Benchmark for V5B2Si (I4/mcm)

Lattice constant c. Calculations give 10.77 Å with PBE, 10.68 Å with PBEsol and 10.71 Å with r2SCAN. Experiment gives 10.79 Å (diffraction).

Volume. Calculations give 10.66 Å³/atom with LDA, 11.07 Å³/atom with r2SCAN, 11.22 Å³/atom with PBE, 11.24 Å³/atom with PET-OMat-S (machine-learned potential), 10.92 Å³/atom with PET-OMAD-S (machine-learned potential), 10.95 Å³/atom with AM05, 10.93 Å³/atom with PBEsol and 11.36 Å³/atom with MACE-MPA-0 (machine-learned potential). Measurements give 11.38 Å³/atom (diffraction).

Lattice constant a. Calculations give 5.74 Å with PBEsol, 5.781 Å with PBE and 5.758 Å with r2SCAN. In the lab it is 5.81 Å (diffraction).